First-principles data

Within PBEsol, Pt3NiGe2Si2 (space group Pm) is found to have a cell volume per atom of 14.8 Å³ per atom.
YBa<sub>2</sub>Cu<sub>3</sub>O<sub>7</sub> (space group Pmmm, no. 47) (+2% uniaxial strain parallel to [100]) was studied in PBEsol, where its cell volume per atom equals 13.0 Å³ per atom. Experimentally, unstrained YBa2Cu3O7 (Pmmm) has a volume of 13.28 Å³/atom (diffraction).
Within MS2, Li2TaNbO6 (space group P4/m) is found to have a cell volume per atom of 11.3 Å³ per atom.
Ga4N3Sb (space group P3m1) was studied in PBEsol, where its cell volume per atom equals 15.0 Å³ per atom.
PBr<sub>3</sub> (phosphorus tribromide) (space group P6<sub>3</sub>, no. 173) was studied in PET-OMat-S+D3(BJ) (machine-learned potential), where its cell volume per atom equals 33.2 Å³ per atom.
Within PBE, LaYFe<sub>2</sub>O<sub>6</sub> (space group R32, no. 155) is found to have a cell volume per atom of 11.4 Å³ per atom.
Within SevenNet-0 (machine-learned potential), TiTaWCo<sub>9</sub> (space group P4mm, no. 99) is found to have a cell volume per atom of 11.8 Å³ per atom.
Within PBE, rock-salt BaS (space group Fm-3m) (-2% uniaxial strain along [001]) is found to have a cell volume per atom of 33.2 Å³ per atom. Experimentally, unstrained BaS (Fm-3m) has a volume of 32.58 Å³/atom (diffraction).
SnSi5 (space group P3m1) (+1.2% biaxial strain in the (0001) plane) was studied in r2SCAN, where its cell volume per atom equals 22.7 Å³ per atom.
Ge<sub>2</sub>SiN<sub>4</sub> (space group I-42d, no. 122) ((001) plane strained biaxially by +2%) was studied in MACE-MPA-0 (machine-learned potential), where its cell volume per atom equals 11.3 Å³ per atom.
Within MACE-MPA-0 (machine-learned potential), ordered Ba<sub>0.5</sub>Sr<sub>0.5</sub>O (space group P4/mmm, no. 123) is found to have a cell volume per atom of 19.8 Å³ per atom.
ScAlO<sub>3</sub> (scandium aluminate) (space group R-3, no. 148) was studied in SevenNet-0 (machine-learned potential), where its cell volume per atom equals 10.3 Å³ per atom. Experimentally, ScAlO3 (Pnma) has a volume of 9.30 Å³/atom (293 K, diffraction).
NaTiS<sub>2</sub> (sodium titanium disulfide) (space group R-3m, no. 166) was studied in PBEsol, where its cell volume per atom equals 17.5 Å³ per atom. Experiment gives it a volume of 17.87 Å³/atom (diffraction).
Within PBE, LiTaO<sub>3</sub> (lithium tantalate) (space group P4/mbm, no. 127) is found to have a cell volume per atom of 11.6 Å³ per atom. As measured, LiTaO3 (R3c) has a volume of 10.57 Å³/atom (293 K, diffraction).
Within LDA, PbSi<sub>4</sub>C<sub>7</sub> (space group P-6, no. 174) (at 1 GPa) is found to have a cell volume per atom of 13.0 Å³ per atom.
AgCu2Sn (space group Amm2) (-1% biaxial strain in the (100) plane) was studied in SevenNet-0 (machine-learned potential), where its cell volume per atom equals 16.1 Å³ per atom.